Calculated properties

crystal  symmetry  functional  atomic volume [Å³/atom]  measured
Cu$_7$PdSb$_8$F$_{48}$  C2/m  r2SCAN meta-GGA  15.9  -
stibioclaudetite (SbAsO3)  P21/c  r2SCAN+rVV10  15.9  volume = 16.33 Å³/atom (diffraction)